Simulation summary

| crystal | space group | case | theory | remark | result | expt. |
|---|---|---|---|---|---|---|
| NaLi2Te3 | P-62m | - | WC | - | DOS within ~0.4 eV of E_F 0.340 states/eV per atom | - |
| RbGeBrI₂ | Cm | +2.4% uniaxial strain along [001] | PBEsol | - | mean atomic volume 39.5 Å^3/atom | - |
| GaIn3N4 | Pm | - | PBE | - | mean atomic volume 14.9 Å^3/atom | - |
| zinc-blende Si₀.₅Ge₀.₅ | - | - | LDA | doubtful | density 4.033 g/cm3; average nearest-neighbor distance 2.379 Å; lattice parameter along the a axis 5.495 Å; average nearest-neighbor distance at the 4-coordinate Ge site 2.379 Å | - |
| Ti3PtS8 | R-3m | - | PET-MAD-S 1.6 (machine-learned potential) | - | mean atomic volume 19.7 Å^3/atom | - |
| CdBaOS | Cmcm | - | r²SCAN+D3(BJ)-ATM | doubtful: it includes the strain energy of another functional's geometry | formation energy -1.89 eV atom⁻¹ | - |
| TaHfB₂ | P4/mmm | - | MACE-MPA-0 (machine-learned potential) | - | lowest zone-center optical phonon frequency (negative if imaginary) 111.5 cm⁻¹ | - |
| GaCu₂ScO₄ | P312 | -1.5% biaxial strain in the (0001) plane | PBEsol | - | (0001) out-of-plane strain 0.787 % | - |
| hexagonal GaN | - | - | PBE | without LO-TO splitting | maximum zone-center phonon frequency (no LO-TO splitting) 659 cm⁻¹ | highest zone-centre phonon = 692 cm⁻¹ (300 K, inelastic x-ray scattering) |
| NbRuSr₂O₆ | P4/mmm | +2% biaxial strain in the (001) plane | MACE-MPA-0 (machine-learned potential) | - | mean atomic volume 13.6 Å^3/atom | - |
| ordered Hf₀.₂₅Zr₀.₂₅Ti₀.₅Si | Pmmm | - | WC | - | DOS within ~0.2 eV of E_F 0.563 states/eV per atom | - |
| Nb2ZrMoO8 | Pmm2 | +3% uniaxial strain along [010], other dimensions held | revPBE | - | DOS within ~0.4 eV of E_F 0.810 states/eV per atom | - |
| CdLi | P6̄m2 | - | PBE+D3(BJ) | - | mean atomic volume 18.5 Å^3/atom | - |
| SnGeSi2O8 | C2 | +1.2% biaxial strain in the (100) plane | PBE | - | electron effective mass m* 0.65 m_0 | - |
| L10 PdAu | P4/mmm | - | PBEsol | - | mean atomic volume 15.9 Å^3/atom | - |
| ordered Hg₀.₅Zn₀.₅S | Cm | +0.75% biaxial strain in the (010) plane | PBEsol+D3(BJ) | - | strain energy 0.682 meV per atom; mean in-plane stress (negative in compression) 0.691 GPa | - |
| TaSiGe₂ | P3m1 | - | MACE-MPA-0 (machine-learned potential) | doubtful: it relaxed to a cell whose proportions differ from the given one's by over 8% | mean atomic volume 21.6 Å^3/atom | - |
| CoPt₂MnB₂ | Cm | +3.6% biaxial strain in the (001) plane | revPBE | - | net spin moment 0.74 μ_B/atom | - |
| AlPt₃Na | P6/mmm | +1% uniaxial strain along [0001] | PBE | - | mean atomic volume 17.6 Å^3/atom | - |
| AgNb | P4/mmm | +3% biaxial strain in the (001) plane, other dimensions held | PBE | - | DOS within ~0.2 eV of E_F 1.054 states/eV per atom; average v_F 4.987 10⁵ m/s | - |
| ordered Hf₁.₅Zr₀.₅NbN₃ | P3m1 | - | PET-MAD-S 1.6 (machine-learned potential) | - | stiffness matrix element C44 168.5 GPa; ν_VRH 0.285; longitudinal sound speed in the polycrystalline material 5.889 km s⁻¹; v_t (polycrystal) 3.228 km s⁻¹; elastic Debye temperature θ_D 474.9 K | - |
| Al₄GaInN₆ | Cm | -3% biaxial strain in the (010) plane | PBE | - | electron effective mass m* 0.26 m_0 | - |
| In5P4As | I-4 | at 2 GPa | HSE06@PBE | - | calculated band gap 1.08 eV | - |
| ordered InP₀.₅As₀.₅ | P4̄m2 | +1.6% biaxial strain in the (110) plane | PBEsol | without LO-TO splitting | maximum zone-center phonon frequency (no LO-TO splitting) 291 cm⁻¹ | - |
| ordered Rb₀.₅Na₀.₅PbCl₃ | P4/mmm | at 3 GPa | HSE06+D3(BJ) | - | calculated direct gap E_g,dir 2.047 eV | - |
| CoAgO₂ | P4/mmm | - | LAK | not the ground state | DOS within ~0.2 eV of E_F 0.402 states/eV per atom; average v_F 4.660 10⁵ m/s; spin polarization ratio near the Fermi energy -30.75 %; largest atomic spin magnetic moment 2.707 μ_B | - |
| NbAg₃Se₄ | Ima2 | - | r²SCAN | doubtful: it includes the strain energy of another functional's geometry | ΔE vs. P4̄3m order 198.7 meV per atom | - |
| Th2Zn17-type Fe₁₅Sm₂Si₂ | - | - | PBE | - | lattice parameter along the a axis 8.353 Å; c lattice constant 12.57 Å | - |
| K3CO3F | R-3c | +2% biaxial strain in the (10-10) plane, other dimensions held | PBE | - | average nearest-neighbor distance 1.989 Å; shortest bond length from C to its first coordination sphere 1.305 Å; longest center-to-vertex distance in the C coordination polyhedron 1.305 Å | - |
| zinc-blende CdO | - | - | HSE06 | - | calculated band gap 0.98 eV | CdO (Fm-3m): optical gap = 2.5 eV |
| GaBaLiP₂ | I4̄m2 | +2% uniaxial strain along [001], other dimensions held | PBE+D3 | - | hole effective mass m_h* harmonically averaged over directions 0.246 m_0; strain energy 2.310 meV per atom; uniaxial normal stress (compression negative) 1.798 GPa | - |
| Cd3GaN | Pm-3m | - | RPBE | - | K_0 56 GPa | - |